[GGA-PBE] CrZnSSe (Cm, No. 8) (remark: not the ground state): crystal density = 4.359 g/cc, avg. NN distance rNN = 2.382 Å, cell parameter a = 6.944 Å, cell length b = 3.867 Å, cell parameter along the c axis = 6.926 Å, conventional unit cell angle β = 110.7 deg
[GGA-PBEsol] tungsten molybdenum silicide (WMoSi) (P3m1, No. 156): crystal density = 11.53 g/cc, avg. NN distance rNN = 2.618 Å, cell parameter a = 2.856 Å, cell parameter along the c axis = 6.276 Å, average distance from the Si site to its 6 nearest neighbors = 2.622 Å
[GGA-PBEsol] In3GaSb2Bi2 (Cm, No. 8): crystal density = 6.450 g/cc, avg. NN distance rNN = 2.769 Å, cell parameter a = 15.26 Å, cell length b = 4.597 Å, cell parameter along the c axis = 8.013 Å, conventional unit cell angle β = 99.91 deg
[GGA-PBEsol] H2HfWO6 (R-3, No. 148): crystal density = 8.514 g/cc, avg. NN distance rNN = 1.558 Å, cell parameter a = 4.654 Å, cell parameter along the c axis = 14.36 Å, average distance from the Hf site to its 6 nearest neighbors = 2.082 Å
[GGA-PBEsol] polar orthorhombic zirconium oxide: crystal density = 6.069 g/cc, avg. NN distance rNN = 2.068 Å, cell parameter a = 5.259 Å, cell length b = 5.054 Å, cell parameter along the c axis = 5.074 Å, minimum distance from Zr to any other atom = 2.037 Å; vs measured: a = 5.26, b = 5.068, c = 5.077 Å (diffraction, on the paper's own axes); ZrO2 (phase not stated): density = 5.68 g/cm³ (powder, 298 K)
[GGA-PBE] rutile MnF2 (P42/mnm): crystal density = 3.815 g/cc, avg. NN distance rNN = 2.119 Å, cell parameter a = 4.936 Å, cell parameter along the c axis = 3.320 Å, average distance from the Mn site to its 6 nearest neighbors = 2.142 Å; vs measured: density = 3.891 g/cm³ (298 K), a = 4.88 Å (rutile, X-ray diffraction)
[DFT-LDA] copper cadmium zinc oxide (CuCdZn4O6) (R3, No. 146): crystal density = 6.180 g/cc, avg. NN distance rNN = 1.961 Å, cell parameter a = 5.604 Å, cell parameter along the c axis = 15.81 Å, average distance from the Cu site to its 4 nearest neighbors = 1.943 Å
[GGA-PBE] double perovskite Ba2ScNbO6 (Fm-3m, No. 225): crystal density = 5.889 g/cc, avg. NN distance rNN = 2.212 Å, cell parameter a = 8.308 Å, average distance from the Ba site to its 12 nearest neighbors = 2.938 Å; vs measured: a = 8.234 Å (X-ray powder diffraction)
[GGA-PBE] tungsten chromium oxide (WCrO4) (Cmmm, No. 65) (remark: doubtful: the cell's symmetry or starting geometry may have kept it from a lower structure): crystal density = 7.752 g/cc, avg. NN distance rNN = 1.957 Å, cell parameter a = 6.565 Å, cell length b = 6.796 Å, cell parameter along the c axis = 2.879 Å, average distance from the W site to its 6 nearest neighbors = 1.987 Å
[GGA-PBEsol] RbP3C5 (Amm2, No. 38): crystal density = 2.315 g/cc, avg. NN distance rNN = 1.747 Å, cell parameter a = 5.840 Å, cell length b = 5.437 Å, cell parameter along the c axis = 10.77 Å, average distance from the P site to its 3 nearest neighbors = 1.920 Å
[rVV10] 2H-tin(IV) sulfide (P-3m1, No. 164): crystal density = 4.291 g/cc, avg. NN distance rNN = 2.624 Å, cell parameter a = 3.742 Å, cell parameter along the c axis = 5.835 Å, average distance from the Sn site to its 6 nearest neighbors = 2.624 Å; vs measured: density = 4.5 g/cm³ (berndtite, synthetic), a = 3.645 Å (CdI2 type (C6))
[GGA-PBE] ZnPbPAs (R3m): crystal density = 5.995 g/cc, avg. NN distance rNN = 2.514 Å, cell parameter a = 4.212 Å, cell parameter along the c axis = 20.47 Å, average distance from the Pb site to its 4 nearest neighbors = 2.706 Å